First-principles data

crystal & symmetry & theory & remark & result & experimental value \\
\hline
K$_3$B$_6$O$_{10}$Cl & R3m & LDA & - & lattice constant a 9.938 Å; length of lattice vector c 8.692 Å & a = 10.075, c = 8.864 Å (296 K, diffraction) \\
hexagonal HoMnO$_3$ & P6$_3$cm & PBEsol & 4f levels left out & theoretical smallest direct band-gap energy E$_g$,dir 0.58 eV & optical gap = 1.35 eV (powder, absorption edge) \\
skutterudite CeFe4P12 & - & PBE+D3 & - & incompressibility 175 GPa & bulk modulus = 162 GPa (filled skutterudite, high-pressure X-ray diffraction) \\
Li$_2$In$_2$GeSe$_6$ & Cc & PBE0 & - & theoretical smallest direct band-gap energy E$_g$,dir 2.86 eV & band gap = 2.3 eV (powder) \\
CeSi & Pnma & r2SCAN0 & - & spin magnetic moment of Ce 1.22 Bohr magnetons & - \\
gamma′-Fe$_4$N & Pm$\bar{3}$m & revPBE & - & formation energy from the elements 0.01 eV per atom & formation enthalpy = -10.7 kJ/mol (298 K) \\
CdI2-type TiCl2 & P-3m1 & PBE0 & - & lattice constant a 3.701 Å; length of lattice vector c 6.742 Å & a = 3.561, c = 5.875 Å \\
bismutocolumbite (BiNbO$_4$) & - & r2SCAN+D3 & - & lattice constant a 5.682 Å; unit-cell edge length b 11.671 Å; length of lattice vector c 4.992 Å & a = 5.683, b = 11.717, c = 4.985 Å (diffraction, on the paper's own axes) \\
NaSmP$_2$S$_6$ & P2$_1$/c & PBE+D3 & - & formation energy from the elements -0.99 eV per atom & - \\
CaAlSiN3 & Cc & HSEsol & - & atomic volume 11.5 A^3/atom & - \\
MoF$_5$ & C2/m & r2SCAN+rVV10 & - & formation energy from the elements -2.70 eV per atom & formation enthalpy = -1385 kJ/mol, or -2.392 eV/atom \\
Be$_4$B & P4/nmm & HSEsol & - & aggregate shear modulus 163 GPa; isotropic modulus of elasticity E 355 GPa; isotropic Poisson's ratio 0.0872; C11 393 GPa; C12 -13.7 GPa; C13 50.3 GPa & shear modulus = 135 GPa (ceramic, contains BeO and BeB2 impurities, some porosity), Poisson's ratio = 0.094 (ceramic, 1.5% voids) \\
K2AgVS4 & Fddd & optB86b-vdW & - & formation energy from the elements -1.01 eV per atom & - \\
Li & Im$\bar{3}$m & BEEF-vdW & - & C33 17.6 GPa; C44 12.0 GPa; C66 12.0 GPa & C44 = 8.8 GPa (300 K) \\
NaB$_{15}$ & Imma & LDA & - & atomic volume 7.6 A^3/atom & volume = 7.92 Å³/atom (diffraction) \\
LuCo3 & R-3m & B3LYP & - & spin magnetic moment of Lu 0.31 Bohr magnetons; spin magnetic moment of Co 1.93 Bohr magnetons & - \\